Computed values

PbNb2O6 (space group C2/m), -3% biaxial strain in the (001) plane / MACE-MPA-0 (machine-learned potential) (remark: without LO-TO splitting) / highest-frequency Γ mode without LO–TO splitting: 796 cm⁻¹
Cd2Sn2S3Se (space group Cm) / HISS / calculated lowest direct bandgap: 2.371 eV / hole effective mass (harmonic mean over directions): 0.867 m₀
ordered AlAs₀.₇₅Sb₀.₂₅ (space group Pmm2), +1% equibiaxial strain in (001) / PET-OMAD-S (machine-learned potential) / elastic strain energy: 1.368 meV per atom / mean biaxial stress (tension positive): 0.898 GPa
ordered CdSe₀.₂₅Te₀.₇₅ (space group P4/mmm) / HSE06 / electronic density of states near the Fermi level (within about 0.2 eV): 0.242 states/eV per atom
ZrCuIn (space group P6₃/mmc), fixed ZrAuIn cell / HSE06 / electronic density of states near the Fermi level (within about 0.2 eV): 0.282 states/eV per atom
MgHfSiO₅ (space group Cc) / PBEsol / low-frequency dielectric constant: 12
ferroelectric NaNO₂ / MACE-MPA-0 (machine-learned potential) / atomic volume: 14 Å³/atom; vs experiment: volume 13.00 Å³/atom (30 K, diffraction)
Zr₂NbN₃ (space group Immm) / r2SCAN+D3(BJ) / electronic density of states near the Fermi level (within about 0.2 eV): 0.329 states/eV per atom
Ti2IClBr4 (space group Pm) / r2SCAN+D3(BJ) / average Ti-site bond length (8 nearest neighbors): 2.677 Å
AgAuIn₂Bi₂ (space group F222) / vdW-DF-C09 / atomic volume: 25 Å³/atom
HfO₂ (space group Pca2₁), -4.5% strain along [001], no Poisson relaxation / PBEsol / elastic strain energy: 27.39 meV per atom / uniaxial stress (tension positive): -16.69 GPa
HfBi₂ (space group P4/nmm) / LDA (VWN) / calculated bandgap: 0.0 eV
GaZrN₂ (space group C2/m) / HSE06 (remark: doubtful: the k-mesh, or the interpolation on it, may be too coarse) / Γ-point frequency of the computational cell's topmost phonon branch: 577.4 cm⁻¹
Cd4HgS4Te (space group Imm2), +2% biaxial strain in the (001) plane, other dimensions held / DD-r2SCANH+SOC / calculated bandgap: 1.1 eV
RbMgAuSe₂ (space group Cmme) / PBEsol / calculated bandgap: 2.0 eV
W3Pd (space group Pm-3n) / HSE12s+SOC / calculated bandgap: 0.0 eV
wurtzite SiC, +2.4% equibiaxial strain in (11-20) / Tersoff (force field) / elastic strain energy: 19.11 meV per atom / mean biaxial stress (tension positive): 12.62 GPa
Ca₂La₂O₂S₃ (space group C2/m) / LDA (remark: doubtful) / effective mass of electrons: 1.03 m₀
B₃As₂Sb (space group Imm2), +1.2% equibiaxial strain in (010) / r2SCAN+rVV10 / calculated lowest direct bandgap: 1.530 eV
CuHg₂AlTe₄ (space group I-4) / r2SCAN+D3(BJ)-ATM / enthalpy of formation: -0.3 eV atom⁻¹
Y₂PtAg (space group Amm2) / PET-OMat-S (machine-learned potential) / lowest Γ-point phonon frequency excluding acoustic modes (imaginary reported as negative): 75.87 cm⁻¹
BaLaAg₂Sb₂ (space group P-3m1) / PET-MAD-S 1.6 (machine-learned potential) / atomic volume: 29 Å³/atom
rutile SnO2 (space group P42/mnm), -0.75% biaxial strain in the (100) plane / vdW-DF-C09 / atomic volume: 13 Å³/atom; vs experiment: unstrained SnO2 (P42/mnm): volume 11.92 Å³/atom (diffraction)
Ti2MoC2Si (space group P3m1) / r²SCAN / atomic volume: 12 Å³/atom
La3CuGa2 (space group P4/mmm) / HSE06 / calculated bandgap: 0.0 eV
CaO, -2% equibiaxial strain in (110) / BLYP+D3 / elastic strain energy: 8.824 meV per atom / mean biaxial stress (tension positive): -5.273 GPa
Mg₃GeO (space group Pm-3m) / HSE06 / atomic volume: 15 Å³/atom
La₂InSbTe₆ (space group Cm) / r²SCAN / calculated bandgap: 0.7 eV
ordered In₀.₅Al₀.₅Sb (space group Pmn2₁) / RS-DDH / calculated lowest direct bandgap: 0.951 eV
NbPtAl2 (space group P4/mmm), -0.75% uniaxial strain along [001] / LDA / electronic density of states near the Fermi level (within about 0.2 eV): 0.488 states/eV per atom / average electron speed at the Fermi level: 4.150 10⁵ m/s
V2CP2 (space group C2/m) / rVV10 / bulk modulus B: 160 GPa
BiSbSSe₂ (space group P3m1) / r2SCAN+D3(BJ) / atomic volume: 27 Å³/atom